DFT results

PBEsol predicts that HfNbS₈Zr₂ (C222) has a calculated density of 4.605 g/cc, a ⟨dNN⟩ of 2.473 Å, a unit-cell parameter a of 7.055 Å, a b of 10.30 Å, a unit-cell parameter c of 7.050 Å and a mean Nb-site bond distance (CN = 6) of 2.459 Å.

PBEsol predicts that Ag₅NiPt₄ (Pmmm) has a calculated density of 14.94 g/cc, a ⟨dNN⟩ of 2.684 Å, a unit-cell parameter a of 2.745 Å, a b of 4.092 Å, a unit-cell parameter c of 13.64 Å and a mean Ag-site bond distance (CN = 12) of 2.789 Å.

r²SCAN predicts that Cu₃Mo (P6₃/mmc) has a calculated density of 9.398 g/cc, a ⟨dNN⟩ of 2.562 Å, a unit-cell parameter a of 5.323 Å, a unit-cell parameter c of 4.128 Å and a mean Cu-site bond distance (CN = 12) of 2.614 Å.

r²SCAN predicts that Ti₃Zn (I4/mmm) has a calculated density of 5.392 g/cc, a ⟨dNN⟩ of 2.777 Å, a unit-cell parameter a of 3.927 Å, a unit-cell parameter c of 8.348 Å and a mean Zn-site bond distance (CN = 12) of 2.836 Å.

r²SCAN gives AgCa₄N₂Ti (Amm2) a calculated density of 3.273 g/cc, a ⟨dNN⟩ of 2.462 Å, a unit-cell parameter a of 4.934 Å, a b of 3.472 Å, a unit-cell parameter c of 20.38 Å and a mean Ti-site bond distance (CN = 2) of 2.720 Å.

r²SCAN+rVV10 gives GeS₆Sn₂ (R3̄) a calculated density of 4.232 g/cc, a ⟨dNN⟩ of 2.459 Å, a unit-cell parameter a of 6.201 Å, a unit-cell parameter c of 17.76 Å and a mean S-site bond distance (CN = 3) of 2.518 Å.

HSE06 predicts that Hg₄MgTe₆Zn (Cm) has a calculated density of 6.761 g/cc, a ⟨dNN⟩ of 2.755 Å, a unit-cell parameter a of 7.927 Å, a b of 13.72 Å, a unit-cell parameter c of 7.927 Å and a cell angle beta (conventional cell) of 109.2 degrees.

HSE06 predicts that mercury tungstate (C2/c) has a calculated density of 8.296 g/cc, a ⟨dNN⟩ of 1.875 Å, a unit-cell parameter a of 6.823 Å, a b of 13.70 Å, a unit-cell parameter c of 4.874 Å and a cell angle beta (conventional cell) of 128.0 degrees. As measured, it has a density of 9.212 g/cm³ (monoclinic) and a = 11.361, b = 6.013, c = 5.148 Å (neutron powder diffraction, on the paper's own axes).